Simulation summary

With GW (G0W0 from r²SCAN), we obtain for tetragonal barium molybdate(VI) a calculated minimum direct band gap of 6.652 eV. Measurements on it find an optical gap of 4.3 eV (scheelite, powder, solid-state synthesis at 900 C, crystallite size 154 nm, UV-Vis absorption). Calculations on the (010) surface of wolframite-type MgMoO4 (P2/c) (17.1 Å film) with HSE yield a calculated minimum direct band gap of 4.192 eV. As measured, bulk MgMoO4 (C2/m) has a band gap of 4.97 eV (single crystal, optical absorption edge). Calculations on an atomically thin sheet of MgI2 (magnesium diiodide) (P3m1) (4 layers) with GW (G0W0 from r²SCAN) yield a calculated minimum direct band gap of 6.154 eV. Calculations on the (010) surface of Sn2Se3 (Pnma) (4.0 Å film) with HSE03 yield a calculated minimum direct band gap of 2.582 eV. Calculations on the (001) surface of PbO2 (Pnma) (8.5 Å film) with HSE (remark: doubtful: the cells may differ in a second way, such as a distortion that only some of them made, so their differences needn't come from the stated change) yield a calculated minimum direct band gap of 1.565 eV. With rev-vdW-DF2, we obtain for the (010) surface of Na2PtS2 (Immm) (13.2 Å film) a calculated minimum direct band gap of 1.012 eV. With HSE06+D3, we obtain for BGaNP (C2/m) a calculated minimum direct band gap of 2.817 eV. Calculations on the (11-20) surface of NaAcTe2 (R-3m) (9.4 Å film) with r²SCAN-L yield a calculated minimum direct band gap of 2.019 eV. Calculations on the (001) face of barium cadmium sulfide (BaCdS2) (Pnma) (13.8 Å film) with HSE yield a calculated minimum direct band gap of 3.033 eV. Calculations on a (100)-oriented film of FNbO3Rb2 (about 10 Å thick) with HSE yield a calculated minimum direct band gap of 2.542 eV. Calculations on the (100) surface of perovskite SrHfS3 (Pnma) (14.1 Å film) with HSE yield a calculated minimum direct band gap of 2.621 eV. Calculations on AsB3PSb(010) surface (Cm) (3.4 Å film) with PBEsol+D3(BJ) yield a calculated minimum direct band gap of 1.422 eV. With DFT-LDA, we obtain for magnesium lead sulfide (MgPb2S3) (P-3m1) a calculated minimum direct band gap of 0.823 eV. Calculations on the (110) face of gallium aluminum antimonide (GaAlSb2) (Pca21) (10.6 Å film) with GGA-PBEsol (remark: doubtful: the gap is so narrow that the bands may be crossed or inverted) yield a calculated minimum direct band gap of 0.330 eV. With r²SCAN, we obtain for the (110) surface of CaAg2TeSe4 (Imma) (11.3 Å film) (remark: doubtful: the gap is so narrow that the bands may be crossed or inverted) a calculated minimum direct band gap of 0.122 eV. With HSE, we obtain for BrK3O(101) surface (P4/mbm) (10.6 Å film) a calculated minimum direct band gap of 1.460 eV. With BEEF-vdW, we obtain for an atomically thin sheet of Sn3O4 (tritin tetraoxide) (P21/c) (2 layers) a calculated minimum direct band gap of 2.321 eV. With GW (G0W0 from r²SCAN), we obtain for orthorhombic lead dichloride(001) surface (5.0 Å film) a calculated minimum direct band gap of 5.043 eV. In experiments on bulk PbCl2 (orthorhombic, Pnma), the band gap is 4.88 eV (298 K). With HISS, we obtain for the (110) face of strontium calcium sulfide (SrCa4S5) (C2/m) (11.4 Å film) a calculated minimum direct band gap of 3.248 eV. With r²SCAN, we obtain for the (010) face of zirconium titanium telluride (ZrTiTe3) (P21/m) (3.8 Å film) (remark: doubtful: the gap is so narrow that the bands may be crossed or inverted) a calculated minimum direct band gap of 0.041 eV. Calculations on rubidium silver oxide (RbAgO2) (C2/c) with r²SCAN yield a calculated minimum direct band gap of 1.811 eV. Calculations on CdMgSSe(110) surface (P4/mmm) (8.2 Å film) with r²SCAN yield a calculated minimum direct band gap of 1.290 eV. With HSE, we obtain for the (100) face of magnesium mercury zinc telluride (MgHg2Zn2Te5) (I-4m2) (8.9 Å film) a calculated minimum direct band gap of 1.732 eV. Calculations on SnSi2Ge3 (C2/m) with HSEsol yield a calculated minimum direct band gap of 0.428 eV.